Calculated properties

We ran HSE06 on tetragonal InCd₂LiS₄ (I4̄2m) and found that its calculated band-gap energy is 2.71 eV.
We ran an optimally tuned hybrid with spin-orbit coupling on Ca3UO6 (R-3) and found that its calculated band-gap energy is 4.76 eV.
We ran HSE06 on anglesite (PbSO₄) (Pnma) and found that its calculated band-gap energy is 5.66 eV.
We ran HSE06+D3 on rhombohedral HfNa₂Cl₆ (R3̄) and found that its calculated band-gap energy is 5.48 eV.
When In31AlO48 (R3) is calculated with r2SCANh, the calculated band-gap energy is 2.71 eV.
We ran HSE06 on triclinic Sn₅La₁₂S₂₈ (P1) and found that its calculated band-gap energy is 2.41 eV.
We ran r2SCAN on orthorhombic In₈Ni₇Nd₄ (Cmmm) (remark: 4f levels left out) and found that its calculated band-gap energy is 0.00 eV.
When chalcopyrite GaAgS₂ is calculated with HSE06, the calculated band-gap energy is 2.23 eV. In the lab, it shows a band gap of 2.7 eV (chalcopyrite, 298 K).
When rhombohedral IrCuF₆ (R3̄) is calculated with HSE06, the calculated band-gap energy is 2.01 eV.
When Ag8Cd4MnSn3Se12S4 (Cm) is calculated with r2SCANh, the calculated band-gap energy is 0.00 eV.
When orthorhombic SmTlF₄ (Pnma) is calculated with GW (G0W0 from r2SCAN) (remark: 4f levels left out), the calculated band-gap energy is 6.19 eV.
When LaZn3As3 (Pnma) is calculated with HSE06, the calculated band-gap energy is 0.43 eV.
We ran HSE06 on trigonal GeAs₄Te₇ (P3̄m1) and found that its calculated band-gap energy is 0.38 eV.
We ran HSE06 on Na2HgSiTe4 (I-4) and found that its calculated band-gap energy is 2.16 eV.
We ran r2SCAN+rVV10 on Sm2As4O9 (P-1) (remark: 4f levels left out) and found that its calculated band-gap energy is 3.61 eV.
When monoclinic TiC₂O₆ (P2₁/c) is calculated with HSE06, the calculated band-gap energy is 3.47 eV.
When orthorhombic antiperovskite Ba₃SiO (start: r²SCAN) is calculated with GW (G0W0 from r2SCAN), the calculated band-gap energy is 0.79 eV. In the lab, it shows a band gap of 0.62 eV (orthorhombic inverse perovskite, ceramic, 300 K, diffuse reflectance).
When orthorhombic InSbS₃ (Pnma) is calculated with HSE06 with spin-orbit coupling, the calculated band-gap energy is 2.10 eV.
When tetragonal HgMgTe₂ (I4̄2d) is calculated with DD-r2SCANH with spin-orbit coupling, the calculated band-gap energy is 1.64 eV.
When β-SnS is calculated with G0W0 with spin-orbit coupling, the calculated band-gap energy is 0.63 eV. Experimentally, SnS (phase not stated) has a band gap of 1.1 eV (indirect, bulk).
We ran evGW0 on Ruddlesden-Popper SnBa₂O₄ (I4/mmm) and found that its calculated band-gap energy is 5.02 eV.
We ran HSE06 on orthorhombic CrBiCaO₅ (Pbca) and found that its calculated band-gap energy is 2.14 eV.
We ran HSE06 on cubic PbSi₃Te₄ (Pm3̄m) and found that its calculated band-gap energy is 0.00 eV.
When monoclinic WLaBO₆ (P2₁) is calculated with HSE06, the calculated band-gap energy is 5.49 eV.